Calculations on NiAs-type PtSn in P63/mmc, hexagonal with DFT (r2SCAN) yield an atomic volume of 20.3 Å³/atom. In experiments on PtSn (P63/mmc), the volume is 19.81 Å³/atom (diffraction).
With r2SCAN+rVV10, we obtain for Hg3Re2O8 in P-1, triclinic (nonmagnetic calculation) an atomic volume of 17.9 Å³/atom.
With DFT (r2SCAN), we obtain for Ca4Ni2RuC5 in C2/m, monoclinic (remark: the magnetic order is undecided) a largest atom-resolved magnetic moment of 0.14 μB, a μ_0M_s of 0.02 T and a Fermi-level spin polarization magnitude of 11 %.
With r2SCAN with independent particles and HSE06's gap, at 589 nm, we obtain for CaAlF5 in Pnma, orthorhombic (gap: HSE06, wavelength: 589, thickness: 500) a sub-direct-gap refractive index n(589 nm) of 1.39 and a birefringence Δn at 589 nm for a photon energy below the direct gap of 0.004.
With r2SCAN+U, we obtain for AlMoO4 in Cmmm, orthorhombic an incompressibility of 245 GPa.
With DFT (r2SCAN), we obtain for Li2Mn4CdP4 in P-4m2, tetragonal an atomic volume of 18.1 Å³/atom.
With DFT (r2SCAN), we obtain for ScAl in Cmcm, orthorhombic a total magnetic moment per atom of 0.17 μB per atom.
Calculations on CaMnScO4 in C2, monoclinic with r2SCAN+U+rVV10 yield an atomic volume of 11.2 Å³/atom.
Calculations on Mn2TlSbTe in P4mm, tetragonal with DFT (r2SCAN) yield a largest atom-resolved magnetic moment of 4.17 μB, a μ_0M_s of 0.00 T and a min(E_non-FM) − E_FM of -331 meV per magnetic atom.
Calculations on CsBiSe2 in R-3m, rhombohedral with hybrid DFT (HSE06) yield a theoretical smallest direct gap of 2.07 eV.
With HSEsol, we obtain for KAlTe2 in C2/c, monoclinic a heat of formation of -0.92 eV atom⁻¹.
With hybrid DFT (HSE06), we obtain for ThIrSb in F-43m, cubic a theoretical band-gap energy of 1.07 eV.
With r2SCAN+U, we obtain for KPdCrF6 in R-3m, rhombohedral a crystal density of 3.83 g cm⁻³.
With DFT (r2SCAN), we obtain for Na2IrO4 in P2/c, monoclinic a total magnetic moment per atom of 0.00 μB per atom.
Calculations on O3-NaTiO2 (double counting: following, kelvin: 600) with PBEsol+DMFT at 600 K, paramagnetic yield a DMFT bandgap E_g in the PM phase of 0.0 eV, a m*/m_band (DMFT) of 1.8, a Sommerfeld constant per formula unit calculated within DMFT of 9.7 mJ/(mol K²), a maximum persistent local magnetic moment along one axis in the paramagnetic state (DMFT) of 0.4 μB and a highest DMFT-calculated instantaneous local moment along the quantization axis of 1.35 μB.
With r2SCAN+rVV10, we obtain for Li2PtAu in Fm-3m a crystal density of 12.88 g cm⁻³, an E_hull (compound itself excluded from the hull) of 56 meV per atom, a cohesion energy of 3.78 eV atom⁻¹ and a density of states at the Fermi energy of 0.19 per eV per atom.